Computed values

At the PET-MAD-S 1.6 (machine-learned potential) level, InAl3Ga2N6 (Cm) shows a compression modulus of 190 GPa. At the PET-OMat-S (machine-learned potential) level, ordered MnSi0.5Ge0.5 (P2_1, #4) shows a compression modulus of 110 GPa. At the MACE-MPA-0 (machine-learned potential) level, ordered PdGe0.5Si0.5 (Pmn2_1, #31) shows a compression modulus of 124 GPa. According to MACE-MPA-0 (machine-learned potential), MgZnInAl3O8 (Cm) has a compression modulus of 172 GPa. At the PBE level, rock salt zirconium(III) nitride shows a compression modulus of 251 GPa. In the lab, it shows a bulk modulus of 216 GPa (single crystal, from measured single-crystal elastic constants). At the MACE-MPA-0 (machine-learned potential) level, CoNiRu (P3m1, #156) shows a compression modulus of 228 GPa. At the MACE-MPA-0 (machine-learned potential) level, CN2Ti3 (C2/c, #15) shows a compression modulus of 284 GPa. According to PET-MAD-S 1.6 (machine-learned potential), CuInSSe (P3m1, #156) has a compression modulus of 62 GPa. According to PET-MAD-S 1.6+D3(BJ) (machine-learned potential), S6Sn2Ti (C2/m, #12) has a compression modulus of 38 GPa. According to MACE-MPA-0 (machine-learned potential), CdMgS4Zn2 (R3m, #160) has a compression modulus of 60 GPa. According to PET-OMat-S+D3(BJ) (machine-learned potential), Al3As2Bi3In3P (Cm, #8) has a compression modulus of 49 GPa. At the MACE-MPA-0 (machine-learned potential) level, Ag2CuSn (Pmm2, #25) shows a compression modulus of 73 GPa. According to MACE-MPA-0 (machine-learned potential), CoGeNi2Si2Ti3 (Pm, #6) has a compression modulus of 175 GPa. According to PBE, caesium nickel chloride (P6_3/mmc, #194) has a compression modulus of 15 GPa. Measurements on it find a bulk modulus of 22 GPa (295 K, from ultrasonic elastic constants). At the rev-vdW-DF2 level, TaWS4 (P-6m2) shows a compression modulus of 58 GPa. At the EAM (force field) level, Fe8TiW3 (P3m1, #156) shows a compression modulus of 232 GPa.